## orthorhombic aluminum molybdate
r²SCAN results
pressure coefficient dω/dp of the highest optical phonon: 6.4 cm-1/GPa
−∂ln ν/∂ln V for the topmost phonon mode: 0.30
bulk modulus: 50 GPa

## Sr5Ga6O14 (P21/c)
r²SCAN results
pressure coefficient dω/dp of the highest optical phonon: 7.8 cm-1/GPa
−∂ln ν/∂ln V for the topmost phonon mode: 0.96
minimum mode Grüneisen parameter for frequencies at or above 50 cm-1: -0.2
bulk modulus: 94 GPa

## Sr$_3$Ga$_3$Ge$_2$SbO$_{14}$ (No. 150)
r²SCAN results
pressure coefficient dω/dp of the highest optical phonon: 5.1 cm-1/GPa
−∂ln ν/∂ln V for the topmost phonon mode: 0.65
minimum mode Grüneisen parameter for frequencies at or above 50 cm-1: -0.7
bulk modulus: 106 GPa

## Ba$_3$Si$_4$ (No. 136)
r²SCAN results
pressure coefficient dω/dp of the highest optical phonon: 4.8 cm-1/GPa
−∂ln ν/∂ln V for the topmost phonon mode: 0.39
minimum mode Grüneisen parameter for frequencies at or above 50 cm-1: -0.1
bulk modulus: 36 GPa

## Cd$_2$OSe (No. 122)
r²SCAN results
pressure coefficient dω/dp of the highest optical phonon: 10.0 cm-1/GPa
−∂ln ν/∂ln V for the topmost phonon mode: 1.76
minimum mode Grüneisen parameter for frequencies at or above 50 cm-1: -0.8
bulk modulus: 75 GPa

## Mg3ZnS4 (P-43m)
r²SCAN results
pressure coefficient dω/dp of the highest optical phonon: 7.1 cm-1/GPa
−∂ln ν/∂ln V for the topmost phonon mode: 1.31
minimum mode Grüneisen parameter for frequencies at or above 50 cm-1: -1.3
bulk modulus: 64 GPa

## Ti$_6$CO$_2$ (No. 162)
r²SCAN results
pressure coefficient dω/dp of the highest optical phonon: 5.0 cm-1/GPa
−∂ln ν/∂ln V for the topmost phonon mode: 1.53
minimum mode Grüneisen parameter for frequencies at or above 50 cm-1: 0.72
bulk modulus: 196 GPa

## h-BN (P63/mmc)
r2SCAN+rVV10 results
pressure coefficient dω/dp of the highest optical phonon: 4.5 cm-1/GPa
−∂ln ν/∂ln V for the topmost phonon mode: 0.12
minimum mode Grüneisen parameter for frequencies at or above 50 cm-1: -0.36
bulk modulus: 35 GPa
expt.: bulk modulus = 36.7 GPa (h-BN)

## LaNiIn4 (Cmcm)
r²SCAN results
pressure coefficient dω/dp of the highest optical phonon: 4.9 cm-1/GPa
−∂ln ν/∂ln V for the topmost phonon mode: 1.61
minimum mode Grüneisen parameter for frequencies at or above 50 cm-1: 1.2
bulk modulus: 71 GPa

## eta-carbide-type Ti$_4$Ir$_2$O
r²SCAN results
remark: In frozen waves, with the same functional and other k-points, the mode nearest to the one at 18 cm⁻¹ lies at 31, so that frequency is doubtful
pressure coefficient dω/dp of the highest optical phonon: 4.0 cm-1/GPa
−∂ln ν/∂ln V for the topmost phonon mode: 2.23
bulk modulus: 221 GPa
expt.: bulk modulus = 251.8 GPa

## ScAu$_4$ (No. 87)
r²SCAN results
pressure coefficient dω/dp of the highest optical phonon: 3.4 cm-1/GPa
−∂ln ν/∂ln V for the topmost phonon mode: 2.30
minimum mode Grüneisen parameter for frequencies at or above 50 cm-1: 2.07
bulk modulus: 143 GPa

## Ba$_3$Mg$_2$Cu$_2$Sb$_4$ (No. 164)
r2SCAN+rVV10 results
pressure coefficient dω/dp of the highest optical phonon: 5.2 cm-1/GPa
−∂ln ν/∂ln V for the topmost phonon mode: 0.93
minimum mode Grüneisen parameter for frequencies at or above 50 cm-1: 0.4
bulk modulus: 46 GPa